Simulation summary

* magnesium hafnium oxide (Mg2HfO4) [Fd-3m], external pressure of 16 GPa: DFT-PBEsol min. optical phonon freq. at Γ (imag. as negative) 132.2 cm^-1, average lattice thermal conductivity at 300 K 22.22 W/m-K, orientation-averaged phonon thermal conductivity at 300 K for isotopically pure material 22.67 W/m-K
* MoSi2-type Ti2Pd [I4/mmm], -1.5% biaxial strain in the (100) plane: r2SCAN+D3(BJ) mean density of states in a window of roughly ±0.2 eV centred on EF 0.560 states/eV per atom, mean Fermi velocity ⟨vF⟩ 4.546 10⁵ m/s, energy relative to the unstrained structure 5.481 meV/atom, average in-plane normal stress (+ tensile, − compressive) -3.825 GPa
* CaBaLi2SbAs [C2/m]: DFT (LDA) (remark: doubtful: it includes the strain energy of another functional's geometry) formation energy referenced to the P-3m1 phases of Li2BaCaAs2 and Li2BaCaSb2 12.94 meV/atom
* copper bismuth oxide (CuBiO2) [C2/m]: DFT (r2SCAN) electron effective mass 0.38 m_0
* isoferroplatinum (Pt3Fe), -0.8% (001) biaxial strain: MEAM (force field) (remark: not the ground state) V/N 14.1 A^3/atom; vs lab value: unstrained Pt3Fe (Pm-3m): volume 14.42 Å³/atom (diffraction)
* niobium titanium silicide (NbTiSi) [P-62m]: BLYP formation energy -0.52 eV per atom
* hafnium molybdenum nitride (Hf3MoN4) [Pmm2]: DFT-PBEsol min. optical phonon freq. at Γ (imag. as negative) 118.1 cm^-1
* zinc selenide (ZnSe) [P6222]: DFT (LDA) highest Γ-point phonon frequency of the simulation cell 267.7 cm^-1
* TiSiC2 [P-4m2], under uniaxial strain of +0.8% in the [100] direction: SCAN energy relative to the unstrained structure 0.606 meV/atom, uniaxial stress (tension positive) 2.453 GPa
* GaIn4P2Sb3 [R3m], +2.4% (0001) biaxial strain: hybrid DFT (HSE06) energy relative to the unstrained structure 11.66 meV/atom, average in-plane normal stress (+ tensile, − compressive) 2.496 GPa
* hafnium zirconium titanium nitride (Hf2ZrTiN2) [Amm2]: DFT (r2SCAN) V/N 14.8 A^3/atom
* indium gallium aluminum oxide (InGaAl2O6) [R3m]: MACE-MPA-0 (machine-learned potential) min. optical phonon freq. at Γ (imag. as negative) 95.08 cm^-1
* TaIrCoAl [R3m], -3% biaxial strain in the (110) plane, other dimensions held: hybrid DFT (HSE06) net magnetization 0.00 Bohr magnetons per atom
* niobium tungsten ruthenium silicide (NbWRu6Si4) [I4/mmm], external pressure of 4 GPa: DFT (r2SCAN) mean density of states in a window of roughly ±0.4 eV centred on EF 0.453 states/eV per atom
* magnesium zinc oxide (Mg2ZnO3) [Cc], -2.4% (001) biaxial strain: DFT-PBEsol static k value 6.7
* Ge4Se2STe [Cmmm]: DFT (r2SCAN) calculated density 5.588 g/cm3, avg. NN distance rNN 2.779 Å, lattice parameter a 7.982 Å, lattice constant b 11.30 Å, c lattice constant 4.005 Å, average distance from the Ge site to its 6 nearest neighbors 2.829 Å
* actinium potassium selenide (AcKSe2) [R-3m], -1% (0001) biaxial strain: DFT (r2SCAN) static k value 10.7
* intermetallic PdAg7 [Fm-3m]: TPSS V/N 16.7 A^3/atom
* KTiO3 [C2/m]: HSEsol+SOC min. optical phonon freq. at Γ (imag. as negative) 99.44 cm^-1
* WC-type MoN [P-6m2], +2.4% shear strain between [11-20] and [0001]: DFT-PBEsol (remark: without LO-TO splitting) ω_max(Γ) 543 cm^-1
* Ir2CuNiAl4 [C222]: DFT-PBEsol V/N 13.1 A^3/atom
* intermetallic CaYAgIn [F-43m]: DFT (r2SCAN) electron mean free path λ (300 K) 5.299 nm
* intermetallic La2Zn2AlGa [Cm]: r2SCAN+SOC mean density of states in a window of roughly ±0.4 eV centred on EF 0.514 states/eV per atom
* CaHgO2 [P63/mmc]: DFT-PBEsol elastic stiffness constant C33 257.1 GPa, elastic stiffness constant C44 3.33 GPa, Poisson's ratio (Hill) 0.395
* zinc mercury selenide (Zn3HgSe4) [Amm2]: DFT-PBEsol V/N 25.2 A^3/atom
* K2Sb2STe2Se [P1]: hybrid DFT (HSE06) calculated energy gap 1.66 eV
* Hg4Cd2STe5 [P3m1], under uniaxial strain of +0.5% in the [1-100] direction: PET-MAD-S 1.6 (machine-learned potential) (remark: without LO-TO splitting) ω_max(Γ) 255 cm^-1
* Sn4SeTe7 [Cm]: r2SCAN+rVV10 calculated density 6.179 g/cm3, avg. NN distance rNN 2.842 Å, lattice parameter a 26.32 Å, lattice constant b 4.296 Å, c lattice constant 7.088 Å, conventional-cell β 103.9 °
* titanium tungsten molybdenum silicide (TiW2MoSi8) [Cmmm]: DFT-PBEsol bulk modulus 206 GPa
* SrMnCoP2 [I-4m2]: hybrid DFT (HSE06) mean density of states in a window of roughly ±0.2 eV centred on EF 0.304 states/eV per atom
* niobium titanium silicide (NbTiSi2) [Pmn21]: PET-MAD-S 1.6 (machine-learned potential) Voigt–Reuss–Hill shear modulus 107.4 GPa, Hill-averaged Young's modulus 263.8 GPa, Poisson's ratio (Hill) 0.228, polycrystalline P-wave velocity 7.471 km/s, transverse sound velocity vt of the polycrystalline aggregate 4.436 km/s, θD^el 593.3 K
* intermetallic Ti2CoAl8 [P4/mmm]: DFT (LDA) mean density of states in a window of roughly ±0.4 eV centred on EF 0.462 states/eV per atom